Calculated properties

| Formula | Symmetry | Case | Theory | Result | experimental value |
|---|---|---|---|---|---|
| LaSbIn2O6 | No. 164 | external pressure of 1.5 GPa | PBEsol | a-axis length 3.731 Å; c-axis lattice parameter 12.33 Å; density ρ 6.551 g/cm³; mean NN distance 2.160 Å; minimum distance from In to its nearest neighbors 2.090 Å; longest In–neighbour distance in the first coordination sphere 2.154 Å | - |
| SnHgTeSe | - | sheet, -1.5% uniaxial strain in its plane, at right angles to a shortest lattice vector | PBE | a-axis length 5.956 Å; b-axis lattice constant 5.899 Å; mean NN distance 2.918 Å; vertical height h between the lowest and highest atoms 3.734 Å; minimum distance from Se to its nearest neighbors 2.718 Å; longest Se–neighbour distance in the first coordination sphere 2.999 Å | - |
| InTe-II | - | - | PBEsol | a-axis length 6.157 Å; density ρ 6.899 g/cm³; mean NN distance 3.079 Å | a = 6.177 Å (298 K); InTe (I4/mcm): density = 6.29 g/cm³ (298 K) |
| BaFe4B | No. 62 | - | PBE | a-axis length 5.637 Å; b-axis lattice constant 5.464 Å; c-axis lattice parameter 11.37 Å | - |
| SiGe | P3m1 | - | PBE | a-axis length 3.961 Å; c-axis lattice parameter 9.704 Å; density ρ 3.805 g/cm³; mean NN distance 2.407 Å | - |
| In5N2P3 | No. 8 | under biaxial strain of -2% in the (11-20) plane | r²SCAN | a-axis length 6.640 Å; b-axis lattice constant 3.980 Å; c-axis lattice parameter 16.02 Å; density ρ 5.505 g/cm³; mean NN distance 2.302 Å; minimum distance from P to its nearest neighbors 2.458 Å | - |
| Fe3Pt6Ni2Ag | C2/m | -2.4% biaxial strain in the (010) plane | PBE | a-axis length 9.104 Å; b-axis lattice constant 5.667 Å; c-axis lattice parameter 6.498 Å; density ρ 15.50 g/cm³; mean NN distance 2.621 Å; minimum distance from Ni to its nearest neighbors 2.630 Å | - |
| KGdIr2S6 | No. 123 | - | PBE | a-axis length 4.600 Å; c-axis lattice parameter 9.667 Å; density ρ 6.275 g/cm³; mean NN distance 2.516 Å | - |
| GeBi4Te7 | No. 164 | external pressure of 4 GPa | rev-vdW-DF2 | a-axis length 4.278 Å; c-axis lattice parameter 23.19 Å; density ρ 8.141 g/cm³; mean NN distance 3.028 Å; minimum distance from Ge to its nearest neighbors 2.946 Å; longest Ge–neighbour distance in the first coordination sphere 2.946 Å | GeBi4Te7 (P-3m1) at ambient pressure: a = 4.36, c = 23.92 Å (powder XRD); GeBi4Te7 (trigonal, P-3m1) at ambient pressure: density = 7.638 g/cm³ (from X-ray cell) |
| SrMgHfTiO6 | F-43m | at 4 GPa | PBEsol | a-axis length 7.852 Å; density ρ 5.958 g/cm³; mean NN distance 2.095 Å; minimum distance from O to its nearest neighbors 1.912 Å; longest O–neighbour distance in the first coordination sphere 2.014 Å; volume change -2.071 % | - |
| ordered Si1.5Ge0.5C | No. 6 | - | PBE | a-axis length 6.014 Å; b-axis lattice constant 3.273 Å; c-axis lattice parameter 8.232 Å; density ρ 3.707 g/cm³; mean NN distance 1.980 Å; angle β between the conventional lattice vectors a and c 90.03 ° | - |
| cinnabar HgTe | No. 152 | external pressure of 2 GPa | PBEsol | a-axis length 4.412 Å; c-axis lattice parameter 10.06 Å; density ρ 9.639 g/cm³; mean NN distance 2.737 Å; minimum distance from Hg to its nearest neighbors 2.737 Å; longest Hg–neighbour distance in the first coordination sphere 3.030 Å | HgTe (F-43m) at ambient pressure: density = 8.079 g/cm³ (single crystal, 290 K) |